First-principles data

## Sn2GeSiO8 [Imm2]
evGW0@r2SCAN results
calculated smallest valence-to-conduction band gap at the same k-point: 4.124 eV

## ordered Mg0.25Zn0.75Te [P-43m], (110) in-plane biaxial strain of +3%
evGW0@r2SCAN results
calculated smallest valence-to-conduction band gap at the same k-point: 2.274 eV
observed: unstrained Mg0.25Zn0.75Te (alloy, F-43m): band gap = 2.4 eV (UV-vis-NIR transmittance)

## Mg2CdZnS4 [P-4m2]
DFT-LDA results
calculated smallest valence-to-conduction band gap at the same k-point: 2.083 eV

## MgZn2Se3 [Cmc21], fixed MgZn2S3 cell
HSE results
calculated smallest valence-to-conduction band gap at the same k-point: 3.622 eV

## InGa2B2P5 [R3m], pressurized to 1.5 GPa
r2SCAN+D4+SOC results
calculated smallest valence-to-conduction band gap at the same k-point: 0.554 eV

## Ga4Al3As7 [R3m]
HISS results
calculated smallest valence-to-conduction band gap at the same k-point: 2.226 eV
directionally averaged hole effective mass (harmonic mean): 0.224 mₑ

## KCuO [I4/mmm], (001) in-plane biaxial strain of +1.5%
r²SCAN results
calculated smallest valence-to-conduction band gap at the same k-point: 1.630 eV

## KAgC2 [P4/mmm], (110) in-plane biaxial strain of -2.25%
HISS results
calculated smallest valence-to-conduction band gap at the same k-point: 3.883 eV
strain energy Es: 13.46 meV atom⁻¹
average in-plane stress (σxx + σyy)/2 (tensile > 0): -4.182 GPa

## Ga5Al2P4As3 [R3m]
DD-r2SCANH+SOC results
calculated smallest valence-to-conduction band gap at the same k-point: 2.092 eV

## ScWN3 [Pm]
HSE results
calculated smallest valence-to-conduction band gap at the same k-point: 1.411 eV
directionally averaged hole effective mass (harmonic mean): 0.377 mₑ

## HgZn2Te3 [Imm2]
HSE results
calculated smallest valence-to-conduction band gap at the same k-point: 1.283 eV

## wurtzite beryllium sulfide, (0001) in-plane biaxial strain of +1%
DD-RSH-CAM results
calculated smallest valence-to-conduction band gap at the same k-point: 6.590 eV

## AlBN2 [Pmn21], pressurized to 12 GPa
DD-RSH-CAM results
calculated smallest valence-to-conduction band gap at the same k-point: 6.984 eV

## Sr2NaO2Br [R-3m]
r2SCAN+D4 results
calculated smallest valence-to-conduction band gap at the same k-point: 2.776 eV

## CuCNS [P63mc]
DD-r2SCANH results
calculated smallest valence-to-conduction band gap at the same k-point: 4.301 eV
observed: CuCNS (rhombohedral beta-CuCNS, R3m): smallest direct gap = 3.84 eV (film, UV-vis absorption)

## BeCd3S4 [I-42m]
GW (G₀W₀@r2SCAN) results
calculated smallest valence-to-conduction band gap at the same k-point: 2.909 eV